First-principles data

Compound & Symmetry & Case & Functional & Remark & Result & measured \\
\hline
ordered Cu2GeSe1.5S1.5 & Pmm2, no. 25 & 2/2 SL & PET-OMAD-S (machine-learned potential) & - & formation energy per atom -0.30 eV atom⁻¹ & - \\
MnCrB4 & P6/mmm, no. 191 & 2/2 SL & BEEF-vdW & doubtful & E_MCA (positive: easy axis, negative: easy plane) -0.007 meV atom⁻¹; MCA energy density (+ easy axis, − easy plane) -0.142 MJ/m³; orbital magnetic moment of the most magnetic element 0.001 Bohr magnetons & - \\
CrFePt6 & P4/mmm, no. 123 & 1/1 SL & GGA-PBEsol & - & ρ 18.44 g cm⁻³; average nearest-neighbor distance 2.727 Å; cell parameter a 5.458 Å; length of lattice vector c 3.864 Å; mean interatomic distance between chromium and its 12 nearest neighbouring atoms 2.731 Å; mean interatomic distance between iron and its 12 nearest neighbouring atoms 2.729 Å & - \\
Nb2Fe & I4/mmm, no. 139 & - & GGA-PBEsol & - & B0 199 GPa & - \\
ordered Hf0.5Ti0.5V3 & P21/m, no. 11 & 2/2 SL & GGA-PBEsol & - & density of states N(E) averaged over approximately EF ± 0.4 eV 1.560 states/eV per atom & - \\
ZnSbP & R3m, no. 160 & - & r²SCAN & - & volume per atom 20.4 A^3/atom & - \\
CaPbTl2Se2Br2 & R3m, no. 160 & 1/1 SL & MVS & - & orientationally averaged effective hole mass (harmonic average) 0.401 m0 & - \\
Mn5Fe & Cmmm & - & MACE-MPA-0 (machine-learned potential) & - & volume per atom 11.0 A^3/atom & - \\
Pd2AgAl & P4/mmm, no. 123 & - & SevenNet-l3i5 (machine-learned potential) & - & polycrystalline shear modulus in the Voigt-Reuss-Hill approximation 37.84 GPa; E_Hill 104.6 GPa; second-order elastic constant C11 199.6 GPa; second-order elastic constant C12 98.04 GPa; second-order elastic constant C13 132.6 GPa; second-order elastic constant C33 216.2 GPa & - \\
sylvite (KCl) & - & - & GGA-PBEsol & - & volume per atom 30.4 A^3/atom & volume = 30.94 Å³/atom (diffraction) \\
ZrTiGaC & Pm, no. 6 & 2/2 SL & r²SCAN & - & mean interatomic distance between zirconium and its 3 nearest neighbouring atoms 2.277 Å; mean interatomic distance between titanium and its 3 nearest neighbouring atoms 2.135 Å & - \\
ZrTaV2GeSi & P4mm, no. 99 & 1/1 SL & GGA-PBEsol & - & volume per atom 15.4 A^3/atom & - \\
hexagonal Ti3Sn & - & - & SCAN & - & reflectance at 589 nm 52.43 %; refractive index n (λ = 589 nm) 3.079; extinction coefficient κ (λ = 589 nm) 3.042; refractive index n (λ = 193 nm) 1.615; extinction coefficient κ (λ = 193 nm) 2.497 & - \\
ordered Ba0.5Ca0.5O2 & Cmme, no. 67 & 2/2 SL & HSE & - & ρ 4.581 g cm⁻³; average nearest-neighbor distance 1.819 Å; cell parameter a 5.114 Å; b 6.854 Å; length of lattice vector c 9.984 Å; mean interatomic distance between barium and its 10 nearest neighbouring atoms 2.721 Å & - \\
Au3CuIn & P3m1 & - & r²SCAN & - & formation energy per atom -0.03 eV atom⁻¹ & - \\
Nb4Cr2IrRh & P4/mmm, no. 123 & 1/1 SL & r²SCAN-L & - & density of states N(E) averaged over approximately EF ± 0.4 eV 0.771 states/eV per atom & - \\